Cd2MgSTe2 (Imm2, No. 44), +1% equibiaxial strain in (100) / PBE / longest distance from Mg to its first shell of neighbours 2.812 Å / strain normal to the (100) plane -0.841 %
ordered Si0.5Ge0.25Sn0.25 (P3m1, No. 156), uniaxial [11-20] strain of -3% / LDA / mean transverse strain 0.691 %
Pd2Ni2Si3Ge (Pm, No. 6), in the Pt2Pd2Si3Ge lattice / PBE / mean distance to the nearest neighbour 2.430 Å / mean distance from the Ni site to its 10 nearest neighbours 2.703 Å
Lu2CoIn3 (P63/mmc) / PBEsol / magnetic moment 0.02 μB per atom
GaAlAsP (Pmm2, No. 25), +2.4% equibiaxial strain in (010) / HSE06@PBE / theoretical smallest direct gap 1.971 eV
SnZnO2 (Pmm2, No. 25) / rev-vdW-DF2 / volume 16.9 Å³ per atom
spinel Ga2MnO4, uniaxial [110] strain of -3% / PBEsol (remark: doubtful) / hole mass (harmonic mean over directions) 3.509 m_e
Zn2PCl (P3m1, No. 156) / MACE-MPA-0+D3(BJ) (machine-learned potential) / volume 22.3 Å³ per atom
Lu3NTe3 (P-62m) / PET-OMat-S (machine-learned potential) / shear modulus (Hill average) 15.99 GPa / Young's modulus (Hill average) 42.78 GPa / elastic constant C11 78.40 GPa / elastic constant C12 24.28 GPa / elastic constant C13 21.12 GPa / elastic constant C33 109.3 GPa
CuNaS (P4/nmm, No. 129), +2% equibiaxial strain in (001) / PBEsol / lowest optical phonon at the zone centre (negative if imaginary) 75.60 cm⁻¹
MoNbS3Se, 2D slab, +1.5% uniaxial strain along the shortest lattice vector, other dimensions fixed / rev-vdW-DF2 (remark: doubtful) / work function 6.19 eV
CaFCl (P4/nmm, No. 129), +1.5% equibiaxial strain in (001) / r²SCAN+D3(BJ) / volume 17.0 Å³ per atom; vs experimental value: unstrained CaFCl (P4/nmm): volume = 17.23 Å³/atom (diffraction)
Cu2CoTi (Pmmm, No. 47), uniaxial [100] strain of +0.75% / PBE / density of states within about 0.2 eV of the Fermi level 0.636 states/eV per atom / mean Fermi velocity 3.104 10⁵ m/s / spin polarisation near the Fermi level -19.94 % / largest spin moment on one atom 0.602 μB / energy relative to the unstrained cell 0.368 meV/atom / uniaxial stress, positive in tension 1.090 GPa
Sc4InN5 (I4/m) / PBEsol / formation energy -1.64 eV per atom
Ir2FeMoB2 (Pmn2_1, No. 31), -2% equibiaxial strain in (010) / PBEsol / magnetic moment 0.33 μB per atom
M'-TaGdO4 / HSE03 / magnetic moment 1.17 μB per atom; vs experimental value: TaGdO4 (C2/c): saturation moment per atom = 1.147 μB (powder, saturating magnetisation at 2 K and 9 T)
GaPSe4 (I-4, No. 82), -2.4% equibiaxial strain in (001) / PBE / strain normal to the (001) plane 2.373 %
MgCdO2 (P4/mmm) / PBE / volume 12.3 Å³ per atom
InI (Cmcm, No. 63) / r2SCAN / melting point 487.8 K; vs experimental value: melting point = 637 K (orthorhombic)
Mo2W2S5Se3, 2D slab / optB88-vdW (remark: doubtful) / electron affinity 3.77 eV
Sn4AuIn4Cu (C2, No. 5), +0.75% equibiaxial strain in (001) / SCAN / theoretical band gap 0.00 eV
ordered Zr0.25Ti0.75O2 (C222, No. 21), -2.4% equibiaxial strain in (100) / GFN1-xTB (tight binding) (remark: doubtful) / hole mass (harmonic mean over directions) 1.444 m_e
TaLaO4 (P2/c, No. 13), uniaxial [001] strain of +1% / PBEsol / volume 13.6 Å³ per atom; vs experimental value: unstrained TaLaO4 (Cmc21): volume = 13.70 Å³/atom (diffraction)
Li2TeO3 (Cmm2, No. 35) / PBE+D3(BJ) / mean electronic relative permittivity 3.782 / long-wavelength refractive index (mean over directions) 1.945